According to PBEsol, a neutral Ni-on-As antisite defect (4-fold site) in Y2Ni4GeAs3 [P-4m2] (supercell size: 30 atoms) has a N(E) within ~0.4 eV of E_F of 0.546 states/eV per atom.
According to revTPSS, RhIrAl4 [P4/mmm] has a N(E) within ~0.4 eV of E_F of 0.350 states/eV per atom.
At the AM05 level, a neutral Cu vacancy in RbCuC2 [P42/mmc] (32-atom cell) shows a cell spin magnetic moment of 0.949 μB and a largest on-site spin moment of 0.314 μB.
According to optPBE-vdW, a neutral Cl-on-Br antisite in Sr3AsClBr2 [P4/mmm] (28-atom cell, from the pure elements) (remark: doubtful: it includes the strain energy of another functional's geometry) has a formation energy of -0.40 eV.
According to BLYP, Mn2CoNi [C2/m] (remark: doubtful: it includes the strain energy of another functional's geometry) has a ΔH_mix relative to MnCo (Pmma) and MnNi (Pmma) of 14.55 meV per atom.
According to PBEsol, a neutral Pd-on-Si antisite defect (5-fold site) in ZrPd2Si2 [Cmc21] (30-atom supercell, elemental reference states) has a formation energy of 1.76 eV.
At the MACE-MPA-0 (machine-learned potential) level, SrCaSi [F-43m] shows a cell volume per atom of 32.5 Å^3/atom. In the lab, SrCaSi (Pnma) shows a volume of 30.63 Å³/atom (diffraction).
According to PET-OMAD-S (machine-learned potential), ScRu4Sn6 [I-42m] has a lowest zone-center optical phonon frequency (negative if imaginary) of 45.50 cm-1.
According to PBEsol, the neutral Nb vacancy (site 1 of 3) in Nb5W2 [I4/mmm] (supercell size: 35 atoms) has a N(E) within ~0.4 eV of E_F of 0.950 states/eV per atom.
At the r2SCAN level, the (1 0 0) surface of ZrTiGeSi3 [C2] (6.5 Å thin film) shows a work function Φ of 4.13 eV.
At the TM level, Nb incorporated on the Si sublattice in beta-molybdenum disilicide (1 of 18 replaced) (remark: doubtful: it includes the strain energy of another functional's geometry) shows a substitution energy E_sub of 2.59 eV.
At the PBEsol level, the (110) surface of Y3CoTe [P21/m] (10.4 Å film) shows a work function Φ of 3.24 eV.
According to r2SCAN, Cd incorporated on the In sublattice (next to 12 In) in In7Al [Fm-3m] (1 of 28 replaced) (remark: doubtful) has a N(E) within ~0.4 eV of E_F of 0.534 states/eV per atom.
According to HSE06+D3(BJ), a sheet of Hf4PtS10 [C2/m] (1 layer) (remark: doubtful: it includes the strain energy of another functional's geometry) has a ΔE_f of -1.43 eV atom⁻¹.
According to r2SCAN, Zr3IrRh2Zn3 [P-62m] has a cell length a of 7.232 angstrom, a c lattice constant of 3.325 angstrom, a mass density of 9.569 g/cc, a mean distance to the closest neighbouring atom of 2.665 angstrom and a closest atom–atom distance of 2.586 angstrom.
According to r2SCAN, BaMnCoP2 [I-4m2] has a cell volume per atom of 17.9 Å^3/atom.
At the r2SCAN level, the (1 1 0) surface of CaTi2WO8 [C2/m] (14.1 Å thin film) shows a computed minimum direct band gap of 2.638 eV.
At the r2SCAN level, Au substituting for Ag (9-fold site) in MgAgSb [I-4c2] (1 in 8) shows a cell length a of 9.175 angstrom, a c lattice constant of 12.76 angstrom, an average distance from the dopant site to its 9 nearest neighbors of 2.861 angstrom and a volume change per atom of -0.204 %.
According to r2SCAN+D3(BJ)-ATM+SOC, the (1 0 0) surface of SrCu2Si2 [I4/mmm] (8.3 Å thin film) has a work function Φ of 3.85 eV.
According to PET-MAD-S 1.6 (machine-learned potential), RbKMgH4 [I4mm] has a ΔE_f of -0.32 eV atom⁻¹.
According to MACE-MPA-0+D3(BJ) (machine-learned potential), a neutral native Ga interstitial in InGa2As3 [P1] (36-atom supercell, elemental reference states) has a formation energy of 1.95 eV.
At the HSE06 level, the (0 1 0) surface of Cs2Pb2STe2 [C2/m] (10.5 Å thin film) shows a mean distance to the closest neighbouring atom of 2.954 angstrom, an extent of the slab's atomic coordinates along the surface normal of 8.402 angstrom and a closest atom–atom distance of 2.652 angstrom.
At the PBEsol level, Cs2TiClBr5 [I4mm] (remark: without LO-TO splitting) shows a highest Γ-point phonon frequency of 315 cm-1.
At the LDA level, a neutral As vacancy (site 3 of 4) in a sheet of SiAs2 (48-atom cell) shows an E_vac − E_VBM of 5.27 eV.
According to r2SCAN+D3(BJ)-ATM+SOC, the (10-10) surface of TiIrPt [P63/mmc] (11.3 Å thin film) has a N(E) within ~0.2 eV of E_F of 0.574 states/eV per atom.
According to r2SCAN+rVV10, the (11-20) surface of GaPbIO6 [P312] (10.3 Å film) has a surface formation energy of 1.21 J/m².
According to mTASK, SiC3O8 [C2] has a conduction-band effective mass of 2.19 m0.
According to r2SCAN, KCa2BiO5 [Immm] (remark: doubtful) has a hole eff. mass (directional harmonic avg.) of 2.258 m0.
At the HSE06 level, Mg2NiO4 [Imma] shows a computed largest energy gap near the Fermi level of 2.003 eV and a computed ε(lowest unoccupied) − ε(highest occupied) of 2.003 eV.
According to r2SCAN, Be incorporated on the Mg sublattice (site 1 of 2) in Mg3Cd3Zn2S8 [P-4] (1 of 6 replaced) has a computed largest energy gap near the Fermi level of 2.639 eV and a computed ε(lowest unoccupied) − ε(highest occupied) of 2.639 eV.
According to HSEsol, the (0 1 0) surface of NiCu4Al2 [Cm] (8.9 Å thin film) (remark: doubtful: it includes the strain energy of another functional's geometry) has a surface formation energy of 1.79 J/m².
According to r2SCAN, Mn6Rh5Pd [Cmmm] has a ΔE_f of -0.45 eV atom⁻¹.